Benchmark for NaI·2H2O (P-1)

Volume
- calculated, r2SCAN+rVV10: 14.79 Å³/atom
- measured: 15.19 Å³/atom (100 K, diffraction)

Density
- calculated, r2SCAN+rVV10: 2.61 g/cm³
- measured: 2.448 g/cm³ (triclinic)

Formation energy
- calculated, r2SCAN+rVV10: -1.175 eV/atom
- measured: -883.2 kJ/mol for NaI(H2O)2, or -1.144 eV/atom (formation enthalpy, 298 K)